DFT results

| Crystal | Space group | Theory | Volume [Å³ per atom] | expt. |
|---|---|---|---|---|
| NaLi2As | P-3m1 | r²SCAN+rVV10 | 18.5 | - |
| Rb2KGdCl6 | Fm-3m | r2SCAN | 35.0 | - |
| LiGaSe2 | I-42d | PBE | 24.0 | LiGaSe2 (Pna21): volume 22.98 Å³/atom (diffraction) |
| La2Co3Si | R-3m | r2SCAN | 16.6 | - |
| MgCoZn | Imma | r2SCAN | 14.4 | - |
| PtSi2B2P4 | P1 | PBE | 14.7 | - |
| Ba2PdSi2O7 | P-421m | r2SCAN | 16.1 | - |
| YTa4Fe8 | P6/mmm | r2SCAN | 14.6 | - |
| Sr2PN3 | Cmce | HSE06 | 14.4 | - |
| Hf2CO | R-3m | r2SCAN | 12.2 | - |
| Ra2BaPoO6 | R-3 | HSE06 | 18.5 | - |
| MgInAlS4 | I-4 | PBE | 24.2 | - |